Compound & Symmetry & Case & Method & Computed smallest direct gap [eV] & experiment \\
\hline
Zn$_{3}$CdMgSe$_{5}$ & R3m, no. 160 & - & WC & 0.856 & - \\
MgCdSe2 & R3m & (11-20) surface, 10.8 Å film & HSE06@PBE & 2.668 & - \\
(11-20)-oriented AlGaN$_{2}$ surface & R3m, no. 160 & 4.7 Å thick film & HSE06 & 2.594 & - \\
GaTaO4 & I41/amd & (110) surface, 9.1 Å film & HSE06@PBE & 5.125 & - \\
HfSeS & Cm, no. 8 & sheet, number of layers: 2 & PBE+D3(BJ) & 1.388 & - \\
GeBi2Te4 & R-3m & - & LDA & 0.344 & band gap 0.23 eV \\
α-quartz SiO2 & P3121 & (0001) surface, 12.7 Å film & HSE06@PBE & 5.751 & bulk SiO2 (P42/mnm): optical gap 8.75 eV (single crystal, 290 K, optical absorption threshold) \\
PtZrGe & F-43m, no. 216 & - & HSE06 & 2.516 & - \\
GaAlNP & P3m1 & (11-20) surface, 7.1 Å film & HSE06 & 1.945 & - \\
AlAs & - & (110) film, ≈12 Å thick, As → Sb substitution at the outermost As sites & HSE06@PBE & 1.636 & - \\
LiBr & - & (001) film, ≈14 Å thick, Li → Ag substitution at the outermost Li sites & HSE06@PBE & 4.298 & - \\
BiSbSeTe$_{2}$ & R3m, no. 160 & sheet, 1-layer-thick film & HSE06 & 1.454 & - \\
(110)-oriented anatase-type ZrO$_{2}$ surface & - & 7.0 Å thick film & HSE06@PBE & 5.295 & bulk ZrO2 (monoclinic, P21/c): smallest direct gap 5.3 eV (electron energy loss spectroscopy) \\
HfMgN$_{2}$ & I-42d, no. 122 & - & HSE06@PBE & 3.835 & - \\
(11-20)-oriented Zn$_{2}$SeTe surface & P3m1, no. 156 & 8.4 Å thick film & HSE06@PBE & 2.618 & bulk ZnSe0.5Te0.5 (alloy, F-43m): band gap 2.12 eV \\
CdZn2S2Se & I-4m2 & (100) surface, 9.9 Å film & LDA & 1.569 & - \\
MoSSe & Cm, no. 8 & sheet, number of layers: 5 & HSE06@PBE & 1.705 & - \\
(11-20)-oriented N-phase NbNaO$_{3}$ surface & - & 10.8 Å thick film & HSE06@PBE & 4.562 & bulk NbNaO3 (Pbcm): smallest direct gap 4.45 eV (295 K, spectroscopic ellipsometry) \\
GeSSe & P3m1, no. 156 & sheet, 1-layer-thick film & r2SCAN+D3(BJ) & 1.016 & - \\
(001)-oriented rock-salt CaSe surface & - & 8.8 Å thick film & HSE06@PBE & 3.337 & bulk CaSe (NaCl type, Fm-3m): smallest direct gap 4.9 eV (single crystal, 2 K, direct gap at X point) \\
Al$_{2}$GaAs$_{3}$ & P3m1, no. 156 & - & HSE06@PBE & 1.861 & - \\
chalcopyrite-type NaPN$_{2}$ & - & - & HSE06+D3(BJ)-ATM & 6.310 & - \\
2H-SnS$_{2}$ & - & sheet, number of layers: 4 & HSE06@PBE & 2.483 & bulk SnS2 (P-3m1): smallest direct gap 2.88 eV (optical measurement) \\
(001)-oriented rock-salt NaF surface & Fm-3m, no. 225 & 13.9 Å thick film & HSE06@PBE & 7.760 & bulk NaF (Fm-3m): band gap 11.5 eV (approximate value) \\
(010)-oriented In$_{3}$P$_{2}$As surface & Imm2, no. 44 & 18.9 Å thick film & r2SCAN & 1.011 & - \\
wurtzite InP & - & - & PBEsol & 0.632 & InP (P63mc): band gap 1.42 eV (nanostructure, 300 K, photoluminescence) \\
HfGeO$_{4}$ & Cmmm, no. 65 & - & HSE06@PBE & 3.347 & - \\
(10-10)-oriented Sn$_{2}$PbSSe$_{2}$ surface & P-3m1, no. 164 & 7.3 Å thick film & PBEsol & 0.550 & - \\
In2GaP3 & P3m1 & (11-20) surface, 4.1 Å film & HSE06@PBE & 2.710 & - \\
SnGeSSe$_{3}$ & Cm, no. 8 & - & HSE06@PBE & 0.960 & - \\
InAlPAs & P3m1 & - & HSE06 & 2.093 & - \\
TaVO5 & P21/m & sheet, 1 layer & HSE06 & 3.738 & - \\